1. LiMg22Y6 (space group Fm-3m, No. 225): r2SCAN meta-GGA formation energy -0.1 eV/atom
2. Cu9Ga2IrNi2Pt2(21-2) surface (space group P2/m, No. 10): RPBE adsorption energy of H by RPBE -0.58 eV, adsorption energy of CH3 by RPBE 0.60 eV, adsorption energy of H less that of CH3 by RPBE -1.18 eV
3. silver hexafluorogermanate (Ag2GeF6) (space group P321, No. 150): HSE06 hybrid DFT computed band gap 4.1 eV
4. bismuth tantalate (BiTaO4) (space group C2/c, No. 15): HSE06 hybrid DFT computed least direct gap 4.16 eV, density 9.03 g/cm³, energy above competing phases 8 meV/atom [experiment: BiTaO4 (P-1): band gap = 2.77 eV (powder, UV-visible diffuse reflectance); BiTaO4 (phase not stated): density = 9.149 g/cm³ (from XRD lattice parameters)]
5. Br4RuSc3(20-1) surface (space group P21/m, No. 11): r2SCAN+rVV10 surface energy 0.1 J/m2
6. Sc6WN8 (space group Fmm2), interstitial He: r2SCAN meta-GGA change of the cell's net moment with one He atom added 0.00 μB
7. Cd7Mg24PS31Tl (space group R3m, No. 160): r2SCANh magnetic moment 0.0 μB/atom
8. Mo2S2Sb (space group P21/m, No. 11): r2SCAN meta-GGA volume 19 Å³/atom [experiment: volume = 18.68 Å³/atom (diffraction)]
9. Mg3Te4Zn (space group P-43m, No. 215): DD-r2SCANH with spin-orbit coupling computed band gap 3.1 eV
10. GeN2Sr2 (space group P42/mbc, No. 135): r2SCAN meta-GGA bulk modulus 69 GPa
11. Cs6Rb3Al3H4F14 (space group Immm): an optimally tuned hybrid (PBE-based) tuned share of exact exchange at short range 44.6 %, spread of the Wannier function that it's tuned on 5.50 Å²
12. HfNiS2 (space group P3m1, No. 156): r2SCAN meta-GGA density 7.48 g/cm³, energy above competing phases 37 meV/atom, cohesive energy 5.55 eV/atom
13. Li4MgO3 (space group R-3m): r2SCAN meta-GGA electronic permittivity by r2SCAN 2.83
14. AlGe2As (space group Pmn21): r2SCAN+rVV10 density 4.49 g/cm³, cohesive energy 3.96 eV/atom
15. C5Sc8(100) surface (space group C2/m, No. 12): r2SCAN meta-GGA surface energy 1.3 J/m2
16. BiLi2Rh(110) surface (space group F-43m, No. 216): RPBE adsorption energy of H by RPBE -0.37 eV, adsorption energy of OH by RPBE -1.16 eV, adsorption energy of H less that of OH by RPBE 0.79 eV
17. L12 Pd3Y(110) surface: r2SCAN meta-GGA surface energy 1.6 J/m2
18. Zn3BeAl8O16 (space group P-4m2): derived from a search for surface states (r2SCAN) (remark: may differ on a face or cut of like energy) share of the crystal's semilocal gap that the face keeps 84 %
19. Al3CoRu3V (space group R-3m, No. 166): r2SCAN meta-GGA density 7.99 g/cm³, energy above competing phases 42 meV/atom, cohesive energy 5.53 eV/atom, states at Fermi level 0.46 per eV per atom
20. As3Be2SbSi2(310) surface (space group C2, No. 5): r2SCAN meta-GGA (remark: may be polar) surface energy 1.0 J/m2
21. IrCu2Zn (space group P4/nmm): r2SCAN meta-GGA volume 13 Å³/atom
22. Li4Ca2Si2S3 (space group R-3m): HSE06 hybrid DFT computed least direct gap 2.40 eV
23. K3NaHf2Te6 (space group C2/m): r2SCAN+rVV10 density 5.32 g/cm³, energy above competing phases -13 meV/atom, cohesive energy 3.86 eV/atom
24. Sc35GeN32 (space group P3m1): r2SCAN meta-GGA (remark: the magnetic order is undecided) largest atomic moment 0.13 μB, magnetisation 0.01 T, size of the spin polarisation at Fermi level 7 %
25. CuHf2O18V6 (space group P-1, No. 2): HSE06 hybrid DFT formation energy -2.6 eV/atom
26. Ca3Fe2Hf2O12Si (space group I41/acd, No. 142): r2SCAN+U volume 12 Å³/atom
27. C2MoV (space group R-3m, No. 166): r2SCAN meta-GGA volume 10 Å³/atom
28. Se3TeW2 (space group R3m, No. 160): HSE06 hybrid DFT computed band gap 1.5 eV
29. Cd2ZnSe3 (space group Cmc21): HSE06 hybrid DFT volume 27 Å³/atom
30. CdLu2Se4(100) surface (space group Pnma, No. 62): r2SCAN+rVV10 ionization potential 6.4 eV
31. HfHgN2 (space group R-3m, No. 166): r2SCAN+rVV10 density 11.38 g/cm³, energy above competing phases 280 meV/atom, cohesive energy 5.12 eV/atom
32. Mo2O4Zn (space group C2/c, No. 15): r2SCAN+U volume 12 Å³/atom